Calculations on ScAlN2 (P4/mmm, #123) with DFT-PBEsol yield a density of 4.190 g/cm3, an avg. NN distance r_NN of 2.144 Å, a cell length a of 3.032 Å, a unit cell dimension c of 4.308 Å and a mean Al-site bond distance (CN = 6) of 2.147 Å.
Experimentally, CaS (Fm-3m) has a density of 2.59 g/cm³ (oldhamite, cubic) and a = 5.69 Å (powder, X-ray diffraction). With DFT (LDA), we obtain for rock-salt calcium sulfide a density of 2.767 g/cm3, an avg. NN distance r_NN of 2.787 Å, a cell length a of 5.574 Å and a mean S-site bond distance (CN = 6) of 2.787 Å.
Calculations on LiMo3Se6 (P-3m1) with PBE+D3(BJ) yield a density of 6.961 g/cm3, an avg. NN distance r_NN of 2.557 Å, a cell length a of 3.284 Å, a unit cell dimension c of 19.63 Å and a mean Mo-site bond distance (CN = 6) of 2.558 Å.
Calculations on Hg2ZnS3 (C2, #5) with PBE+D3(BJ) yield a density of 7.126 g/cm3, an avg. NN distance r_NN of 2.378 Å, a cell length a of 6.519 Å, a unit-cell parameter b of 4.304 Å, a unit cell dimension c of 9.376 Å and a β (conventional cell) of 94.56 degrees.
Calculations on SnGeC4 (P3m1, #156) with DFT (r2SCAN) yield a density of 5.822 g/cm3, an avg. NN distance r_NN of 1.808 Å, a cell length a of 3.186 Å, a unit cell dimension c of 7.769 Å and a mean C-site bond distance (CN = 4) of 1.917 Å.
Calculations on BiP (R3m) with DFT-PBEsol yield a density of 8.037 g/cm3, an avg. NN distance r_NN of 2.742 Å, a cell length a of 4.065 Å, a unit cell dimension c of 10.39 Å and a mean P-site bond distance (CN = 6) of 2.928 Å.
With DFT-PBEsol, we obtain for In6AlSb5As2 (R3m, #160) a density of 5.468 g/cm3, an avg. NN distance r_NN of 2.702 Å, a cell length a of 4.493 Å, a unit cell dimension c of 76.84 Å and a mean Sb-site bond distance (CN = 4) of 2.784 Å.
In experiments on unstrained K2SnCl6 (cubic, Fm-3m), the density is 2.71 g/cm³. With DFT (LDA), we obtain for potassium hexachlorostannate (Fm-3m, #225) (+2.4% uniaxial strain along [110]) a density of 3.025 g/cm3, an avg. NN distance r_NN of 2.634 Å, a min. Cl–1NN distance of 2.410 Å, a longest Cl–neighbour distance in the first coordination sphere of 2.420 Å and an average transverse strain of -0.715 %.
When In (I4/mmm) is measured, the density is 7.2 g/cm³. Calculations on In (Fm-3m) with DFT (r2SCAN) yield a density of 7.239 g/cm3, an avg. NN distance r_NN of 3.340 Å, a cell length a of 4.723 Å and a mean In-site bond distance (CN = 12) of 3.340 Å.
With DFT (r2SCAN), we obtain for Zr2Ti2Hf3Si5 (C2, #5) a density of 7.492 g/cm3, an avg. NN distance r_NN of 2.723 Å, a cell length a of 9.537 Å, a unit-cell parameter b of 8.527 Å, a unit cell dimension c of 5.201 Å and a β (conventional cell) of 90.82 degrees.
With DFT-PBEsol, we obtain for YCd2Si2 (P-3m1, #164) a density of 5.681 g/cm3, an avg. NN distance r_NN of 2.683 Å, a cell length a of 4.314 Å, a unit cell dimension c of 6.708 Å and a mean Cd-site bond distance (CN = 4) of 2.664 Å.
Calculations on Sc2Ga2SiO8 (C2/m) with DFT-PBE yield a density of 4.136 g/cm3, an avg. NN distance r_NN of 1.860 Å, a cell length a of 12.89 Å, a unit-cell parameter b of 3.074 Å, a unit cell dimension c of 9.655 Å and a β (conventional cell) of 126.0 degrees.
Calculations on PtLiSi (F-43m, #216) with DFT (r2SCAN) yield a density of 8.301 g/cm3, an avg. NN distance r_NN of 2.463 Å, a cell length a of 5.689 Å and a mean Li-site bond distance (CN = 4) of 2.463 Å.
Measurements on TmSb (Fm-3m) find a = 6.087 Å (NaCl type). Calculations on B1 thulium antimonide with DFT-PBEsol yield a density of 8.420 g/cm3, an avg. NN distance r_NN of 3.060 Å, a cell length a of 6.121 Å and a mean Sb-site bond distance (CN = 6) of 3.060 Å.
Calculations on In2GaSb3 (C2221, #20) with DFT-PBE yield a density of 5.374 g/cm3, an avg. NN distance r_NN of 2.762 Å, a cell length a of 6.508 Å, a unit-cell parameter b of 19.44 Å and a unit cell dimension c of 6.492 Å.
In the lab, CuCo2O4 (Fd-3m) shows a = 8.04 Å (spinel). With DFT-PBEsol, we obtain for copper cobaltite spinel a density of 6.353 g/cm3, an avg. NN distance r_NN of 1.898 Å, a cell length a of 8.006 Å and a mean Co-site bond distance (CN = 6) of 1.892 Å.
With PBE+D3(BJ), we obtain for Au2CuClBr2 (P3m1, #156) a density of 8.746 g/cm3, an avg. NN distance r_NN of 2.685 Å, a cell length a of 3.719 Å, a unit cell dimension c of 10.34 Å and a mean first-shell distance at the Au site of 2.844 Å.
With PBE+D3(BJ), we obtain for AsScSeTe2 (R3m, #160) a density of 5.903 g/cm3, an avg. NN distance r_NN of 2.777 Å, a cell length a of 3.957 Å, a unit cell dimension c of 28.26 Å and a mean Sc-site bond distance (CN = 6) of 2.803 Å.
Calculations on In2ClI (Amm2, #38) with rVV10 yield a density of 4.726 g/cm3, an avg. NN distance r_NN of 3.046 Å, a cell length a of 4.730 Å, a unit-cell parameter b of 4.696 Å, a unit cell dimension c of 12.40 Å and a mean first-shell distance at the In site of 3.442 Å.
Calculations on LuNaSSe (I41md, #109) with DFT (r2SCAN) yield a density of 5.692 g/cm3, an avg. NN distance r_NN of 2.719 Å, a cell length a of 5.580 Å, a unit cell dimension c of 11.58 Å and a mean Na-site bond distance (CN = 5) of 2.832 Å.
Calculations on Ba2ZrHfO6 (Fm-3m, #225) with DFT-PBEsol yield a density of 7.319 g/cm3, an avg. NN distance r_NN of 2.253 Å, a cell length a of 8.345 Å and a mean Hf-site bond distance (CN = 6) of 2.076 Å.
Calculations on La2ScTi (Pmm2, #25) with DFT (LDA) yield a density of 6.148 g/cm3, an avg. NN distance r_NN of 3.120 Å, a cell length a of 3.296 Å, a unit-cell parameter b of 5.240 Å, a unit cell dimension c of 5.795 Å and a mean Ti-site bond distance (CN = 12) of 3.260 Å.
Calculations on zinc-blende SnGe (-3% biaxial strain in the (001) plane) with DFT-PBEsol yield a density of 5.763 g/cm3, an avg. NN distance r_NN of 2.618 Å, a min. Sn–1NN distance of 2.618 Å, a longest Sn–neighbour distance in the first coordination sphere of 2.618 Å and an out-of-plane strain ε_⊥ for the (001) orientation of 2.812 %.
Calculations on Sc2InN3 (C2/m) (C2/m order with 39% unlike pairs) with DFT-PBEsol yield a density of 5.851 g/cm3, an avg. NN distance r_NN of 2.223 Å, a cell length a of 10.62 Å, a unit-cell parameter b of 3.211 Å, a unit cell dimension c of 9.113 Å and a β (conventional cell) of 115.7 degrees.